Calculated properties

At the optB88-vdW level, tetragonal barium dioxide (I4/mmm, no. 139) (+2% uniaxial deformation along [100]) shows an average volume per atom of 17 Å^3/atom. Measurements on unstrained BaO2 (I4/mmm) find a volume of 16.33 Å³/atom (diffraction). According to PBE+U, LuO8SbV2 (I-4m2, no. 119) has an E_f of -2.6 eV per atom. At the optB86b-vdW level, HfPtS4 (P2/m) (+2% biaxial strain in the (100) plane) shows a strain energy E_s of 6.933 meV atom⁻¹ and a ⟨σ_∥⟩ (tension positive) of 2.764 GPa. According to PBEsol, Ga3AlO6 (R3) (+1.2% uniaxial strain along [1-100]) has a mean strain normal to the load axis of -0.351 %. According to PBEsol, Ge3IrPd3Pt2 (Pm, no. 6) (-1.5% isotropic strain within the (010) plane) has a calculated E_gap of 0.0 eV. According to HSE06, As2In3P (P3m1, no. 156) (-2% uniaxial deformation along [0001]) (remark: doubtful: the step to a band edge, which was taken from another method's bands, may not hold here) has a calculated E_gap of 0.2 eV. Experimentally, unstrained As2In3P (alloy, F-43m) has a band gap of 0.7 eV (0 K, transmission edge and photoluminescence). At the PBEsol level, Ga2Th (I41/amd, no. 141) (-0.8% isotropic strain within the (001) plane) shows a strain energy E_s of 1.709 meV atom⁻¹ and a ⟨σ_∥⟩ (tension positive) of -1.676 GPa. At the PBEsol level, cubic perovskite potassium tantalum oxide (+2.4% (111) biaxial strain, out-of-plane dimension fixed) shows a strain energy E_s of 20.02 meV atom⁻¹ and a ⟨σ_∥⟩ (tension positive) of 10.17 GPa. According to LDA, BrCa2P (P-6m2, no. 187) (remark: without LO-TO splitting) has a highest optical phonon frequency at Γ of 249 cm^-1. According to AM05, CuSSeV (Pmm2, no. 25) (-1% isotropic strain within the (001) plane) has a total magnetic moment per atom of 0.5 μ_B/atom. At the PET-OMat-S (machine-learned potential) level, wurtzite InSb (P63mc) (+1.2% uniaxial strain along [11-20]) shows an average volume per atom of 37 Å^3/atom. As measured, unstrained InSb (F-43m) has a volume of 33.98 Å³/atom (diffraction). At the PBE level, MoNSiW (Pmm2, no. 25) shows an aggregate shear-wave velocity V_S of 3.057 km s⁻¹ and a Debye temperature Θ_D from the average sound velocity of 434.6 K. At the PET-OMAD-S (machine-learned potential) level, C5Mo2TaW2 (P3m1, no. 156) (sheared by +4.5% between the [0001] and [1-100] axes) shows a strain energy E_s of 13.82 meV atom⁻¹ and a shear stress of 9.508 GPa. At the PBE level, HfSnSr2Te6 (P-3m1, no. 164) (under 3 GPa pressure) shows a length of lattice vector a of 7.659 Å, a c-axis lattice parameter of 6.163 Å, a theoretical density of 6.566 g/cm³, an average nearest-neighbor distance ⟨d_NN⟩ of 3.040 Å and a mean bond length between the Sr site and its 12 nearest neighbours of 3.744 Å. According to LDA, antiperovskite Cr3GaN (Pm-3m, no. 221) (+1.5% uniaxial deformation along [111]) has a density of states N(E) averaged over approximately E_F ± 0.2 eV of 0.957 states/eV per atom, a strain energy E_s of 1.867 meV atom⁻¹ and a uniaxial stress σ (positive in tension) of 3.790 GPa. According to PBE+D3(BJ), SrPbAsBr (Pmm2) (at 1.5 GPa) (remark: doubtful) has a b lattice parameter of 4.980 Å and a c-axis lattice parameter of 7.629 Å.